Calculated properties

- Be4I5Br3 in P1, at 0.5 GPa: PBE+D3(BJ) V/N 29.7 Å3/atom
- Tl$_3$SbS$_3$ in R3m, no. 160, +0.75% uniaxial strain along [11-20]: SevenNet-0 (machine-learned potential) V/N 30.2 Å3/atom
- VCr$_3$N$_4$ in Pmmm, no. 47: GGA-PBE (remark: not the ground state; doubtful) V/N 8.9 Å3/atom
- MgLa$_2$GeO$_6$ in P4/mmm, no. 123: MACE-MPA-0 (machine-learned potential) (remark: without LO-TO splitting) ω$_{max}$(Γ) 705 cm⁻¹
- MgZn$_2$O$_3$ in Cmc2$_1$, no. 36, Cmc21 order with 56% unlike pairs: rigid-ion Morse (force field) energy relative to the Cmc21 ordering with 33% unlike pairs -0.322 meV per atom
- Ti$_3$NiSi$_4$ in Pm, no. 6, +1.5% uniaxial strain along [001]: GGA-PBE V/N 14.3 Å3/atom
- MoReTe$_4$ in P$\bar{6}$m2, no. 187: rev-vdW-DF2 ρ$_{calc}$ 8.585 g/cm^3, mean nearest-neighbor separation 2.718 Å, a-axis lattice constant 3.593 Å, unit-cell parameter c 13.71 Å, average of the 3 shortest interatomic distances from the Te site 2.718 Å
- α-chromium metal: r2SCAN meta-GGA (remark: doubtful) single-crystal elastic constant C44 99.67 GPa, Poisson's ratio ν$_H$ in the Hill approximation 0.299, longitudinal acoustic velocity (polycrystalline average) 7.739 km s⁻¹, aggregate shear-wave velocity V$_S$ 4.141 km s⁻¹, elastic-constant Debye temperature T$_D$ 615.2 K [experiment: C44 = 99 GPa (bcc, 298 K), Poisson's ratio = 0.21 (polycrystal, 295 K), longitudinal speed of sound = 6.612 km/s (298 K, quasi-isotropic), transverse speed of sound = 4005 m/s (293 K), Debye temperature = 630 K (bcc)]
- Cd4SSeTe2 in Pm, no. 6, at 4 GPa: MACE-MPA-0 (machine-learned potential) (remark: without LO-TO splitting) ω$_{max}$(Γ) 264 cm⁻¹
- ZrSn$_2$Si$_3$O$_{12}$ in P1, no. 1: HSE03 calculated band gap 3.87 eV
- ferroelectric LiTaO3 in R3c: MACE-MPA-0 (machine-learned potential) lowest ω$_{opt}$(Γ) (< 0 if imaginary) 132.4 cm⁻¹
- wurtzite boron arsenide in P6$_3$mc, no. 186, +2.4% biaxial strain in the (0001) plane, other dimensions held: GGA-PBEsol low-frequency dielectric constant 10.0
- pyrite-type titania: GGA-PBEsol calculated band gap 1.40 eV [experiment: TiO2 (phase not stated): band gap = 3.2 eV (bulk)]
- ordered Ba$_{0.5}$Ca$_{0.5}$F$_2$ in P4/mmm, no. 123, +3% biaxial strain in the (001) plane, other dimensions held: r2SCAN meta-GGA (remark: doubtful) orientationally averaged effective hole mass (harmonic average) 2.696 m₀
- KNaAl2Te4 in I422, +3% uniaxial strain along [001]: GW (G0W0@PBE) calculated band gap 2.41 eV
- ordered Cd$_{0.625}$Hg$_{0.375}$Te in Pm, no. 6, +1.5% biaxial strain in the (010) plane: DFT-LDA a-axis lattice constant 7.975 Å, lattice constant b 4.483 Å, unit-cell parameter c 15.14 Å, ρ$_{calc}$ 6.704 g/cm^3, mean nearest-neighbor separation 2.797 Å, minimum first-shell distance around Hg 2.802 Å
- Li$_2$TaNbO$_6$ in R3, no. 146: PBEsol0 calculated band gap 5.66 eV
- Ga4TeSeS2 in P3m1, +1.6% biaxial strain in the (0001) plane: vdW-DF2 calculated band gap 0.22 eV
- tetragonal Nb$_4$N$_3$, -0.75% biaxial strain in the (110) plane: GGA-PBE a-axis lattice constant 4.396 Å, unit-cell parameter c 8.586 Å, ρ$_{calc}$ 8.279 g/cm^3, mean nearest-neighbor separation 2.165 Å, minimum first-shell distance around N 2.147 Å, longest N bond length in the first coordination shell 2.199 Å [experiment: unstrained Nb4N3 (γ, I4/mmm): a = 4.386, c = 8.683 Å; unstrained NbN0.75 (alloy, γ, I4/mmm): density = 8.32 g/cm³ (pycnometric)]
- MgCdZn2O4 in P1: MACE-MPA-0 (machine-learned potential) aggregate shear-wave velocity V$_S$ 2.332 km s⁻¹, elastic-constant Debye temperature T$_D$ 324.6 K
- ordered Ta$_{0.5}$Nb$_{0.5}$C in P4/mmm, no. 123, +1.5% uniaxial strain along [110]: r2SCAN meta-GGA a-axis lattice constant 3.183 Å, unit-cell parameter c 4.460 Å, ρ$_{calc}$ 10.95 g/cm^3, mean nearest-neighbor separation 2.230 Å, minimum first-shell distance around C 2.230 Å, longest C bond length in the first coordination shell 2.271 Å
- HfTiMo$_2$Si$_8$ in Pm, no. 6, +0.8% biaxial strain in the (100) plane: SevenNet-l3i5 (machine-learned potential) strain-induced change in total energy 0.802 meV per atom, mean in-plane normal stress in the tension-positive convention 1.086 GPa
- V$_{13}$Cu$_3$ in P4/mmm, no. 123: GGA-PBEsol enthalpy of formation 0.08 eV per atom
- STO in P4mm, no. 99, at 1.5 GPa: HSEsol calculated direct band gap 3.607 eV [experiment: SrTiO3 (cubic perovskite) at ambient pressure: smallest direct gap = 3.75 eV (298 K, Gamma-Gamma)]